DFT results

| Crystal | Symmetry | Case | measured | Theory | Remark | Result |
|---|---|---|---|---|---|---|
| HfNbAlC | P-6m2 | - | - | GGA-PBE | doubtful: it includes the strain energy of another functional's geometry | energy per atom referenced to the P-3m1 atomic arrangement 3.727 meV/atom |
| FeCoB2 | I-4m2 | - | - | SevenNet-l3i5 (machine-learned potential) | - | V/N 8.0 A^3/atom |
| Ni2GaBi | Pmn2_1 | uniaxial strain ∥ [001]: -1.5% | - | GGA-PBE | - | density of states within about 0.2 eV of the Fermi energy 0.607 states/eV per atom; E(ε) − E(0) 0.923 meV/atom; uniaxial tensile stress (negative in compression) -1.355 GPa |
| Hf2S (dihafnium sulfide) | P6_3/mmc | +1% biaxial strain parallel to (11-20) | - | GGA-PBE | - | lattice strain perpendicular to the (11-20) planes -0.842 % |
| rutile-type zirconia | P4_2/mnm | - | ZrO2 (P21/c): volume 11.72 Å³/atom (diffraction) | GGA-PBE | - | V/N 13.0 A^3/atom |
| MgSiO3 (magnesium metasilicate) | C2/m | +3% biaxial strain parallel to (100) | unstrained MgSiO3 (R-3): highest zone-centre phonon 802 cm⁻¹ (powder, 293 K, Raman spectroscopy) | DFT-LDA | without LO-TO splitting | top zone-centre optical mode 1003 cm-1 |
| TaRuCo2 | P4/mmm | shear strain of +4.5% between the [001] and [110] directions | - | GGA-PBEsol | - | calculated band gap 0.00 eV |
| α-NaOH | Cmcm | +1.5% biaxial strain in the (001) plane | - | GGA-PBEsol | doubtful | directionally averaged hole effective mass (harmonic mean) 1.317 m₀ |